First-principles data

compound & space group & system & method & volume [Å³/atom] & measured \\
\hline
C40 TaGe₂ & - & uniaxially strained by +1% along [0001] & DFT (r2SCAN) & 16.1 & unstrained TaGe2 (P6222): volume = 15.79 Å³/atom (diffraction) \\
calcium tin selenide CaSnSe₂ & R-3m & - & MACE-MPA-0 (machine-learned potential) & 27.9 & - \\